DFT results

When AuCu₂Mg (space group I4̄m2, tetragonal) is calculated with PET-MAD-S 1.6 (machine-learned potential), the energy of formation is -0.21 eV per atom.

We ran r²SCAN on Cu₇Cd (space group Fm3̄m, cubic) (at 20 GPa) and found that its volume is 11.3 Å³ per atom.

We ran optB88-vdW on PtPdSi₂ (space group P2₁/m, monoclinic) (-3% biaxial (100) strain at constant perpendicular cell length) and found that its density of states within about 0.2 eV of the Fermi level is 0.243 states/eV per atom, its energy relative to the unstrained cell is 33.26 meV/atom and its mean in-plane stress, positive in tension is -12.38 GPa.

When HgSnS (space group Cmcm, orthorhombic) is calculated with r2SCAN+rVV10, the volume is 26.4 Å³ per atom.

We ran GW (G0W0 from PBE) on CsCl-type MgY and found that its density of states within about 0.2 eV of the Fermi level is 1.188 states/eV per atom and its mean Fermi velocity is 3.464 10⁵ m/s.

When SnMg₅Se₄Te₂ (space group P3m1, trigonal) is calculated with PET-OMat-S (machine-learned potential), the volume is 31.1 Å³ per atom.

We ran GGA-PBEsol on GaVO₄ (space group P2/c, monoclinic) and found that its onset of strong absorption (10 per μm) is 2.121 eV, its reflectance at 589 nm is 33.85 %, its refractive index at 589 nm is 3.725, its extinction coefficient at 589 nm is 0.445, its refractive index at 193 nm is 2.181 and its extinction coefficient at 193 nm is 1.472.

When In₃S₄ (space group Fd3̄m, cubic) (+1% axial strain along [001] at fixed cross-section) is calculated with r²SCAN, the density of states within about 0.4 eV of the Fermi level is 0.332 states/eV per atom, the energy relative to the unstrained cell is 0.537 meV/atom and the uniaxial stress, positive in tension is 0.748 GPa.

We ran HSE06 on L12 Ag₃In (+2.4% [110] uniaxial strain) and found that its calculated band gap is 0.00 eV.

We ran SevenNet-l3i5 (machine-learned potential) on Ti₇Mn₂ (space group C2/m, monoclinic) (remark: without LO-TO splitting) and found that its top optical phonon is 305 cm⁻¹.

When TiCu2Al (space group P4/mmm) is calculated with r²SCAN, the lattice constant a is 2.874 Å, the lattice constant c is 6.564 Å, the density is 6.186 g/cm³ and the mean distance to the nearest neighbour is 2.570 Å.

We ran PET-OMAD-S (machine-learned potential) on MgZrPd₂ (space group Cmmm, orthorhombic) (+4.5% (100) biaxial strain) (remark: doubtful: it relaxed to a cell whose proportions differ from the given one's by over 8%) and found that its energy relative to the unstrained cell is 24.03 meV/atom and its mean in-plane stress, positive in tension is 4.852 GPa.

We ran MACE-MPA-0 (machine-learned potential) on ZnCu2SiTe3S (space group Pc) and found that its volume is 25.2 Å³ per atom.

We ran TM on C4H5N3O5 (space group P-1) (remark: doubtful: it includes the strain energy of another functional's geometry) and found that its energy of formation is -0.48 eV per atom.

We ran r2SCAN-L on Hf4FeCu3 (space group Pmmm) (remark: doubtful: it includes the strain energy of another functional's geometry) and found that its energy of formation is -0.13 eV per atom.

When fct CoPt (+4.5% biaxial (001) strain at constant perpendicular cell length) is calculated with GGA-PBEsol (remark: doubtful), the magnetocrystalline anisotropy (positive for an easy axis) is 0.054 meV/atom and the magnetocrystalline anisotropy per volume (positive for an easy axis) is 0.608 MJ/m³. Experimentally, unstrained CoPt (P4/mmm) has a magnetic anisotropy constant of 4.9 MJ/m³.